Simulation summary

[r2SCAN+rVV10] ordered Sc3Ta0.5Nb0.5O [Fm-3m, cubic]: ΔEf = -1.17 eV per atom
[evGW0@r2SCAN] calcium selenogallate [P-42m, tetragonal]: calculated electronic band gap = 2.56 eV
[r2SCAN+SOC] Zr2PdBi3 [P-4m2, tetragonal]: density of states N(E) averaged over approximately EF ± 0.2 eV = 0.524 states/eV per atom
[PET-MAD-S 1.6 (machine-learned potential)] chalcopyrite ZnSnN2 [I-42d], -1% biaxial strain in the (001) plane: softest optical mode frequency at q = 0 (negative if unstable) = 143.4 1/cm
[DFT-LDA] ScTiRh4Ge4 [Cmmm, orthorhombic] (remark: doubtful: it includes the strain energy of another functional's geometry): ΔEf = -0.61 eV per atom
[r²SCAN] GePb5C2 [R3m] (remark: without LO-TO splitting): top zone-centre optical mode = 654 1/cm
[PET-MAD-S 1.6 (machine-learned potential)] BeZn4Te5 [I-4m2, tetragonal] (remark: without LO-TO splitting): top zone-centre optical mode = 441 1/cm
[GGA-PBEsol] ordered NaMg0.5Cd0.5As [P-4m2, tetragonal] (remark: doubtful: the gap is so narrow that the bands may be inverted): orientationally averaged effective hole mass (harmonic average) = 0.089 m0
[PET-MAD-S 1.6 (machine-learned potential)] Tl2At3 [I41/amd, tetragonal] (remark: without LO-TO splitting): top zone-centre optical mode = 108 1/cm
[GGA-PBEsol] LaTiNi2Ge2 [P-3m1, trigonal]: density of states N(E) averaged over approximately EF ± 0.2 eV = 0.644 states/eV per atom, Voigt–Reuss–Hill shear modulus = 64.43 GPa, E_Hill = 164.8 GPa, C11 = 243.3 GPa, C12 = 95.27 GPa, C13 = 71.44 GPa
[PET-OMAD-S+D3(BJ) (machine-learned potential)] Ca4Si2Se7S [Pm], -0.8% biaxial strain in the (100) plane: cell volume per atom = 23.0 Å³ per atom
[r2SCAN0] NaAgSe [P63/mmc, hexagonal]: calculated electronic band gap = 1.62 eV
[WC] GeSi7 [P-4m2], -4.5% uniaxial strain along [001]: cell volume per atom = 20.1 Å³ per atom
[r²SCAN] barium antimonate [C2/m, monoclinic]: cell volume per atom = 16.1 Å³ per atom; vs experiment: BaSb2O6 (P-31m): volume = 15.59 Å³/atom (294 K, diffraction)
[DFT-LDA] BaAgSO [Pmmm]: cell volume per atom = 20.6 Å³ per atom
[HSE] ordered In0.75Ga0.25P0.75As0.25 [Cm, monoclinic]: cell volume per atom = 24.9 Å³ per atom
[DFT-LDA] Ba2SeH2 [P-3m1]: K0 = 37 GPa
[r²SCAN] Y3InO [Pm-3m, cubic]: density of states N(E) averaged over approximately EF ± 0.2 eV = 0.582 states/eV per atom, Voigt–Reuss–Hill shear modulus = 49.99 GPa, E_Hill = 125.9 GPa, C11 = 150.3 GPa, C12 = 55.42 GPa, C44 = 51.77 GPa
[HSE] LaCd [Cmcm]: cell volume per atom = 30.8 Å³ per atom; vs experiment: LaCd (Pm-3m): volume = 29.89 Å³/atom (diffraction)
[DFT-LDA] Hg3Se2Te [Pmm2, orthorhombic]: cell volume per atom = 30.0 Å³ per atom
[PBEsol+D3(BJ)] zinc-blende ZnS [F-43m, cubic], [001] axis strained uniaxially by -3%: strain energy per atom = 2.916 meV/atom, uniaxial normal stress (compression negative) = -1.575 GPa
[r²SCAN] Ba3As2P4N8O6 [P-1, triclinic], [001] axis strained uniaxially by -2.4%: strain energy per atom = 4.062 meV/atom, uniaxial normal stress (compression negative) = -3.936 GPa
[PBEsol+U] strontium metavanadate [C2/m, monoclinic] (remark: doubtful): effective mass of electrons = 4.65 m0
[HSE] HfZrSi [P63/mmc]: ΔEf = -0.59 eV per atom